Simulation summary

Ni2CoGeSi2 in #25 (at 4 GPa) was studied in GGA-PBEsol, where its volume equals 11.4 Å³/atom.
B2 CdAu (+2.4% biaxial strain in the (001) plane) was studied in revPBE, where its volume equals 20.0 Å³/atom. In experiments on unstrained CdAu (Pm-3m), the volume is 18.30 Å³/atom (diffraction).
Within r²SCAN, WVN2 in Pmma is found to have a volume of 9.4 Å³/atom.
VNa4TeO6 in #2 was studied in PBE+U, where its formation enthalpy equals -1.97 eV atom⁻¹.
Within GGA-PBE, Nb2O5 in Pmmn (remark: doubtful: it includes the strain energy of another functional's geometry) is found to have a formation enthalpy of -2.68 eV atom⁻¹. Experiment gives Nb2O5 (high-temperature form, P2/m) a formation enthalpy of -454 kcal/mol (298 K).
Within GGA-PBE, LiMnSeTe in Cm (-1.5% uniaxial strain along [100]) is found to have a calculated bandgap energy of 0.00 eV.
B2NP in R3m (-0.8% biaxial strain in the (0001) plane) was studied in LDA (remark: without LO-TO splitting), where its ω_max(Γ) equals 1005 cm^-1.
InGaPSb in Pmm2 (on the lattice of InGaAsSb) was studied in SevenNet-0 (machine-learned potential), where its lowest optical-branch frequency at the BZ center (negative for an imaginary mode) equals 68.73 cm^-1.
YHf2V in Pmm2 was studied in PET-OMat-S (machine-learned potential), where its lowest optical-branch frequency at the BZ center (negative for an imaginary mode) equals 44.16 cm^-1.
Within GGA-PBE, Nb3TaCo12 in P4/mmm is found to have a mean density of states in a window of roughly ±0.4 eV centred on E_F of 1.088 states/eV per atom.
ordered Ti0.5Hf0.5O2 in #65 was studied in GW (G0W0 from PBE), where its calculated minimum direct band gap equals 3.897 eV.
HgGeSe2 in #31 (+1.2% biaxial strain in the (001) plane) was studied in PW91, where its calculated minimum direct band gap equals 0.526 eV.